{"formula": "tetragonal TlSe", "sg": "I4/mcm", "case": "on the r2SCAN+rVV10 structure", "measured": "smallest direct gap 0.99 eV (in the basal plane, polarised optical measurement)", "xc": "G0W0@r2SCAN", "calculated smallest direct band-gap energy Eg,dir [eV]": 1.36}
{"formula": "BiSbTeSe₂", "sg": "R3m", "case": "on the r2SCAN+rVV10 structure", "measured": "BiSbTeSe2 (alloy, R-3m): electronic permittivity 35 (in the basal plane, infrared reflectance and interference fringes)", "xc": "r2SCAN+rVV10 with independent particles and HSE06's gap", "ion-clamped dielectric constant": 22.2}
{"formula": "thiospinel MnCr₂S₄", "xc": "r2SCAN0", "heat of formation [eV atom⁻¹]": -1.29}
{"formula": "trirutile-type NiTa₂O₆", "measured": "volume 11.33 Å³/atom (diffraction)", "xc": "MS2", "average volume per atom [A^3/atom]": 11.2}
{"formula": "paratellurite (TeO₂)", "measured": "smallest direct gap 3.79 eV (alpha-TeO2 (paratellurite), powder, diffuse reflectance spectroscopy)", "xc": "BLYP", "calculated smallest direct band-gap energy Eg,dir [eV]": 2.82}
{"formula": "CoP₂", "sg": "P2₁/c", "measured": "a = 5.55, b = 5.54, c = 5.61 Å (powder, on the paper's own axes)", "xc": "PBE+D3", "lattice parameter a [Å]": 5.476, "b [Å]": 5.488, "unit-cell parameter c [Å]": 5.555, "crystallographic angle β [°]": 114.64}
{"formula": "RbSb", "sg": "P2₁2₁2₁", "case": "on the r2SCAN+rVV10 structure", "measured": "band gap 0.88 eV", "xc": "r2SCAN0", "calculated smallest direct band-gap energy Eg,dir [eV]": 1.90}
{"formula": "Zr₃Al", "sg": "Pm3̄m", "measured": "volume 21.18 Å³/atom (diffraction)", "xc": "r2SCAN+D4", "average volume per atom [A^3/atom]": 20.9}